According to PBE, delafossite LaCuO2 (space group R-3m, rhombohedral) has a net spin moment of 0.0 μB per atom.
According to r2SCAN, Be2B2O3 (space group I41/amd) has a net spin moment of 0.0 μB per atom.
According to r2SCAN, O3 Pb1 Si1 (space group Pna2_1, orthorhombic) has a net spin moment of 0.0 μB per atom.
According to r2SCAN+U, Fe1 O6 Pb2 V1 (space group I4mm, tetragonal) has a net spin moment of 0.0 μB per atom.
According to r2SCAN, B4 Eu1 Mn1 (space group Cmmm, orthorhombic) (remark: the magnetic order is undecided) has a net spin moment of 1.2 μB per atom.
At the r2SCAN+rVV10 level, Co1 H3 O6 Te1 (space group P6_3, hexagonal) shows a net spin moment of 0.0 μB per atom.
At the r2SCAN level, Ag2Cu2O5 (space group P42/m) shows a net spin moment of 0.0 μB per atom.
At the r2SCAN+D4 level, LuAgSe2 (space group P212121) shows a net spin moment of 0.0 μB per atom.
At the PBE level, Ca1 Ga1 H1 Si1 (space group P3m1, trigonal) shows a net spin moment of 0.0 μB per atom.
At the r2SCAN+D4 level, Mo1 O6 Te1 Zn1 (space group P2_12_12, orthorhombic) shows a net spin moment of 0.0 μB per atom.
According to r2SCAN, La1 O8 V2 Y1 (space group I-4m2, tetragonal) has a net spin moment of 0.0 μB per atom.
According to r2SCAN+U, Ba1 Ni1 O2 (space group P2_12_12_1, orthorhombic) has a net spin moment of 0.0 μB per atom.
At the r2SCAN level, S1 Ti1 (space group P-6m2, hexagonal) shows a net spin moment of 0.0 μB per atom.
According to HSE06, Cu2 Ge1 Te3 (space group Imm2, orthorhombic) has a net spin moment of 0.0 μB per atom.
At the r2SCAN level, Cs1 Mg1 O4 P1 (space group Pnma, orthorhombic) shows a net spin moment of 0.0 μB per atom.
At the r2SCAN level, Ag1 K1 Te1 (space group P6_3/mmc, hexagonal) shows a net spin moment of 0.0 μB per atom.
At the r2SCAN level, LuSF (space group R-3m) shows a net spin moment of 0.0 μB per atom.
At the r2SCAN+rVV10 level, Ga1 I3 Li1 (space group P6_3/mcm, hexagonal) shows a net spin moment of 0.0 μB per atom.
According to r2SCAN+U, Cs1 F6 Mn2 (space group Pnma, orthorhombic) has a net spin moment of 1.0 μB per atom.
In experiments on Cl2 Fe1 (R-3m), the saturation moment per atom is 1.467 μB (single crystal, in a saturating field, 4.2 K, saturation magnetisation above the metamagnetic transition). According to r2SCAN+U+rVV10, Cl2 Fe1 (space group Cmc2_1, orthorhombic) has a net spin moment of 1.3 μB per atom.
According to r2SCAN, Cd3 Mg1 S4 (space group Pmn2_1, orthorhombic) has a net spin moment of 0.0 μB per atom.
According to r2SCAN, Ba2 Fe1 Mn1 O6 (space group R-3m, rhombohedral) has a net spin moment of 0.0 μB per atom.
According to r2SCAN+rVV10, Mn3 Rh4 Sb1 (space group R-3m, rhombohedral) has a net spin moment of 1.8 μB per atom.
According to r2SCAN+U, double perovskite Sr2NiOsO6 (space group I4/m, tetragonal) has a net spin moment of 0.4 μB per atom.
According to r2SCAN+U, perovskite TbCrO3 (remark: 4f moments left out) has a net spin moment of 0.0 μB per atom.
At the r2SCAN+rVV10 level, C4N6 (space group Cmce) shows a net spin moment of 0.0 μB per atom.
According to r2SCAN+rVV10, Li2BaGa2 (space group I4/mmm) has a net spin moment of 0.0 μB per atom.
At the PBE level, ThRh3CdS2 (space group R-3m) shows a net spin moment of 0.0 μB per atom.
According to r2SCAN, Be1 Eu2 Si2 Zn1 (space group P-6m2, hexagonal) has a net spin moment of 2.4 μB per atom.
At the r2SCAN+rVV10 level, Pt1 Sb1 Te1 (space group P2_13, cubic) shows a net spin moment of 0.0 μB per atom.
According to r2SCAN, Ge2 Ni3 Si1 (space group P6_3/mmc, hexagonal) has a net spin moment of 0.0 μB per atom.
According to r2SCAN, Hf3Ti (space group R3m) has a net spin moment of 0.0 μB per atom.